First-principles data

* Sr2AgSn5 [I4mm]: r²SCAN field gradient Vzz (Sr) 0.40 ×10²¹ V/m², field gradient's asymmetry (Sr) 0.05, quadrupole coupling size (Sr) 2.99 MHz, highest NQR line (Sr) 0.497 MHz, field gradient Vzz (Ag) 9.80 ×10²¹ V/m², field gradient's asymmetry (Ag) 0.00
* ScIrPtAl [F-43m]: r²SCAN states at Fermi level with spin-orbit coupling 0.58 per eV per atom, cohesive energy with spin-orbit coupling 5.83 eV/atom
* Ca2Cu15Zn2 intermetallic [No. 166]: r²SCAN nearest neighbours (Cu–Cu) 2.44 Å, nearest neighbours (Zn–Zn) 2.49 Å, nearest neighbours (Ca–Cu) 3.02 Å
* V5W5Si6 (vanadium tungsten silicide) [No. 38]: r²SCAN mean Bader basin volume (V) 9.6 Å³, mean Bader basin volume (W) 16.0 Å³, mean Bader basin volume (Si) 14.5 Å³
* Ir4InSn6 intermetallic [No. 121]: r²SCAN elastic constant (C11) 203 GPa, elastic constant (C12) 73.8 GPa, elastic constant (C13) 87.4 GPa, elastic constant (C33) 238 GPa, elastic constant (C44) 60.2 GPa, elastic constant (C66) 26.3 GPa
* KCa2Nb3O10 (potassium calcium niobium oxide) [No. 11]: r²SCAN calculated least direct gap 2.47 eV [experiment: optical gap 3.5 eV (at an unstated temperature)]
* ZnSnP2 (zinc tin phosphide) [No. 115]: r²SCAN mean Bader basin volume (Zn) 14.7 Å³, mean Bader basin volume (Sn) 22.0 Å³, mean Bader basin volume (P) 26.8 Å³
* alpha-LiSiON: r²SCAN electron density of states mass 0.51 m_e, effective density of conduction states at 300 K 9.1e+18 per cm³, distance to the next conduction band 1.03 eV, hole mass 2.8 m_e, hole density of states mass 4.6 m_e, effective density of valence states at 300 K 2.5e+20 per cm³
* Li4Am(BO3)2 [No. 136]: r²SCAN electron density of states mass 4.5 m_e, effective density of conduction states at 300 K 2.4e+20 per cm³, distance to the next conduction band of its spin 0.00 eV, distance to the conduction bottom of the other spin 0.78 eV, hole density of states mass 29 m_e, effective density of valence states at 300 K 3.8e+21 per cm³
* CsSnBr3 (cesium tin bromide) [No. 127]: HSE06 calculated least direct gap 0.92 eV, calculated band gap with spin-orbit coupling 0.66 eV, calculated least direct gap with spin-orbit coupling 0.66 eV
* AgAuS4 (silver gold sulfide) [No. 13]: r²SCAN electron density of states mass 0.49 m_e, effective density of conduction states at 300 K 8.7e+18 per cm³, distance to the next conduction band 0.07 eV, hole mass 0.62 m_e, hole density of states mass 1.1 m_e, effective density of valence states at 300 K 2.8e+19 per cm³
* VMoO5 (vanadium molybdenum oxide) [No. 85]: r2SCAN+U+rVV10 mean Bader charge (V) 2.19 e, mean Bader charge (Mo) 2.82 e, mean Bader charge (O) -1.00 e
* Ti2NiPtGe2 (titanium nickel platinum germanide) [No. 6]: r2SCAN shifted to the HSE06 gap refractive index at 589 nm (at 20° from c) 5.86, refractive index at 589 nm (at 11° from a) 6.08, refractive index at 589 nm (along b) 6.06
* Yb2IrGe2 (ytterbium iridium germanide) [No. 12]: r²SCAN interband ε2 (3 eV) 11, interband ε2 (5 eV) 7.9
* C16H15 [No. 2]: r2SCAN+rVV10 shear modulus 4.2 GPa, Young's modulus 11.3 GPa, Poisson ratio 0.34, density 1.29 g/cm³, hydrostatic bulk modulus 11.3 GPa, universal anisotropy index 2.5
* LaRh2Zn2 [I4/mmm]: r²SCAN mean Bader basin volume (La) 21.1 Å³, mean Bader basin volume (Rh) 20.7 Å³, mean Bader basin volume (Zn) 14.8 Å³